[GFN1-xTB (tight binding)] ordered W0.25Mo0.75S2 (Pmm2, #25), Se-on-S substitution (site 1 of 4), site fraction 1/16 (remark: doubtful: it relaxed to a cell whose proportions differ from the given one's by over 8%): calculated widest gap near the Fermi level = 0.943 eV, calculated gap between filled and empty levels = 0.943 eV
[HSE06@PBE] Sb2SSeI2 (Pmn2_1, #31), neutral Sb on the I site (site 2 of 2), 24-site supercell: calculated widest gap near the Fermi level = 0.986 eV, calculated gap between filled and empty levels = 0.986 eV
[HSE06@PBE] ordered Cd0.75Zn0.25Te (P3m1, #156), neutral Cd on the Zn site, 32-site supercell: calculated widest gap near the Fermi level = 1.334 eV, calculated gap between filled and empty levels = 1.334 eV
[PBEsol] AlGaO3 (R3c, #161), Si-on-Al substitution, site fraction 1/8: calculated widest gap near the Fermi level = 3.586 eV, calculated gap between filled and empty levels = 0.000 eV [experiment: AlGaO3 (alloy, R-3c): band gap = 6.45 eV (film, XPS energy-loss onset)]
[HSE06] anti-PbCl2-type Cs2Se, neutral interstitial Se, 24-site supercell: calculated widest gap near the Fermi level = 2.982 eV, calculated gap between filled and empty levels = 2.982 eV
[PBEsol] ZrNCl, neutral N vacancy in a sheet, 24-site supercell (remark: doubtful: the moment doesn't fit the electron count, so bands are partly filled on this k-mesh): calculated widest gap near the Fermi level = 1.089 eV, calculated gap between filled and empty levels = 0.000 eV
[PBE] Ti2PbSrO6 (Pmm2, #25), N-on-O substitution (site 4 of 4), with 8.33% nitrogen: calculated widest gap near the Fermi level = 1.118 eV, calculated gap between filled and empty levels = 0.728 eV [experiment: Pb0.5Sr0.5TiO3 (alloy): optical gap = 3.55 eV (film)]
[HSE06] SrSi2 (Pnma, #62), neutral Si vacancy (site 2 of 3), 24-site supercell: calculated widest gap near the Fermi level = 0.390 eV, calculated gap between filled and empty levels = 0.343 eV [experiment: undoped SrSi2 (P4132): band gap = 0.04 eV (infrared optical conductivity)]
[LDA] Sc2GaAlO6 (Cm): calculated widest gap near the Fermi level = 2.733 eV, calculated gap between filled and empty levels = 2.733 eV
[vdW-DF-C09] GeBi2Te4, neutral Bi vacancy (site 1 of 2) in a sheet, 28-atom simulation cell, biaxially strained in-plane by +1%: calculated widest gap near the Fermi level = 0.624 eV, calculated gap between filled and empty levels = 0.000 eV
[PBEsol] ordered MgGe0.5Si0.5N2 (I-4, #82): calculated widest gap near the Fermi level = 3.395 eV, calculated gap between filled and empty levels = 3.395 eV
[LAK] ordered Ga0.5Al0.5As (Cm, #8), Si-on-As substitution (site 2 of 6), with 16.7% silicon: calculated widest gap near the Fermi level = 1.450 eV, calculated gap between filled and empty levels = 0.000 eV
[PBEsol] Ga2Al2N3P (Pm), O substituting for N (site 3 of 3), 1 in 12 (remark: doubtful): calculated widest gap near the Fermi level = 0.625 eV
[PBE] ordered Sc0.75In0.25N (R-3m, #166): calculated widest gap near the Fermi level = 0.649 eV, calculated gap between filled and empty levels = 0.649 eV
[rev-vdW-DF2] alpha-rhombohedral B, neutral interstitial He atom, 48-site supercell: calculated widest gap near the Fermi level = 1.504 eV, calculated gap between filled and empty levels = 1.504 eV [experiment: undoped B (phase not stated): band gap = 1.55 eV (298 K)]
[TPSS] ordered Ge0.5Si0.5O2 (I-4, #82): calculated widest gap near the Fermi level = 5.209 eV, calculated gap between filled and empty levels = 5.209 eV
[LDA] 2H-WSe2 (P63/mmc), neutral Se vacancy, 24-atom cell: calculated widest gap near the Fermi level = 0.491 eV, calculated gap between filled and empty levels = 0.491 eV [experiment: undoped WSe2 (P63/mmc): band gap = 1.2 eV (indirect)]
[rev-vdW-DF2] ordered W0.5Mo0.5S1.5Se0.5 (P3m1, #156), Cr-on-W substitution, site fraction 1/4 (remark: doubtful): calculated widest gap near the Fermi level = 0.565 eV, calculated gap between filled and empty levels = 0.565 eV
[LDA] hexagonal CdSe, Sb-on-Se substitution, with 5.56% antimony: calculated widest gap near the Fermi level = 0.212 eV, calculated gap between filled and empty levels = 0.000 eV [experiment: undoped CdSe (P63mc): band gap = 1.7 eV (300 K)]
[HSE06] ordered GaSe0.5S0.5, sheet: calculated widest gap near the Fermi level = 2.562 eV, calculated gap between filled and empty levels = 2.562 eV
[HSEsol] ordered AlP0.25Sb0.25As0.5 (I-4, #82), neutral Sb on the P site, 32-site supercell: calculated widest gap near the Fermi level = 1.596 eV, calculated gap between filled and empty levels = 1.596 eV
[HSE06@PBE] WLi2O4 (Fd-3m, #227): calculated widest gap near the Fermi level = 6.561 eV, calculated gap between filled and empty levels = 6.561 eV [experiment: WLi2O4 (R-3): optical gap = 3.5 eV (indirect allowed Tauc fit, UV-Vis Kubelka-Munk Tauc plot)]
[PBE] TaScO4 (C2/c, #15), neutral O vacancy (4-fold site), 24-site supercell: calculated widest gap near the Fermi level = 2.372 eV, calculated gap between filled and empty levels = 1.110 eV
[PBEsol+D3(BJ)] ordered SnGe1.5Si0.5N4 (Cm, #8), Sb-on-Ge substitution (6-fold site), site fraction 1/6: calculated widest gap near the Fermi level = 0.689 eV, calculated gap between filled and empty levels = 0.000 eV
[PBEsol] ordered Ge0.25Si0.75 (R3m, #160), Ga-on-Ge substitution, site fraction 1/7 (remark: doubtful: the k-points may have missed a band edge, or a crossing of bands): calculated widest gap near the Fermi level = 0.374 eV, calculated gap between filled and empty levels = 0.000 eV
[HSE03] rhombohedral FeBiO3 (R3c, #161), neutral O vacancy, 30-site supercell: calculated widest gap near the Fermi level = 1.235 eV, calculated gap between filled and empty levels = 1.235 eV, net spin moment of the cell = 0.000 μB, largest spin moment on one atom = 3.927 μB
[r²SCAN0] LiCrO2 (C2/m), F substituting for O, 1 in 16: calculated widest gap near the Fermi level = 2.471 eV, calculated gap between filled and empty levels = 1.820 eV, net spin moment of the cell = 1 μB, largest spin moment on one atom = 2.748 μB
[r²SCAN+rVV10] SnHfS4 (P-3m1, #164): calculated widest gap near the Fermi level = 1.375 eV, calculated gap between filled and empty levels = 1.375 eV
[HSE06] ZrBaO3 (I4/mcm, #140), Sc-on-Zr substitution, site fraction 1/6: calculated widest gap near the Fermi level = 4.108 eV, calculated gap between filled and empty levels = 0.000 eV, largest spin moment on one atom = 0.100 μB [experiment: undoped ZrBaO3 (Pm-3m): band gap = 5.1 eV (powder, UV-vis diffuse reflectance)]
[PBEsol+D3] In7Sb7S7P2Te12 (P1, #1), near configuration (remark: doubtful: the cells may differ in a second way, such as a distortion that only some of them made, so their differences needn't come from the stated change): calculated widest gap near the Fermi level = 0.381 eV
[HSE06@PBE] ordered GaP0.4As0.6 (Cm, #8): calculated widest gap near the Fermi level = 1.748 eV, calculated gap between filled and empty levels = 1.748 eV [experiment: GaP0.4As0.6 (alloy, F-43m): band gap = 1.91 eV (300 K)]
[rSCAN] LiKTe (P4/nmm, #129), neutral interstitial Te, 24-atom simulation cell, +1.5% equibiaxial strain parallel to (001): calculated widest gap near the Fermi level = 1.837 eV, calculated gap between filled and empty levels = 1.837 eV